Measurements on WN (hexagonal, P-6m2) find a density of 15940 kg/m³, or 15.94 g/cm³.
Task: estimate the r2SCAN meta-GGA result for NbO-type WN.
Answer: lattice constant a 4.101 Å, density 14.29 g/cm³, mean distance to the nearest neighbour 2.050 Å, shortest distance from W to its first shell of neighbours 2.050 Å and longest distance from W to its first shell of neighbours 2.050 Å

Experiment gives NaBr (Fm-3m) a highest zone-centre phonon of 135 cm⁻¹ (film, far-infrared transmission).
Task: estimate the GGA-PBEsol result for rock-salt NaBr (uniaxially strained by -2% along [110]) (remark: without LO-TO splitting).
Answer: highest zone-center phonon 145 cm-1

Task: estimate the HSE06 hybrid DFT result for Ru2Ni (space group I4/mmm) (remark: doubtful: it includes the strain energy of another functional's geometry).
Answer: formation energy 0.24 eV/atom

Q: What does SevenNet-l3i5 (machine-learned potential) give for hexagonal intermetallic ZrAl2 (space group P6/mmm, No. 191)?
A: The volume is 17.9 Å³/atom.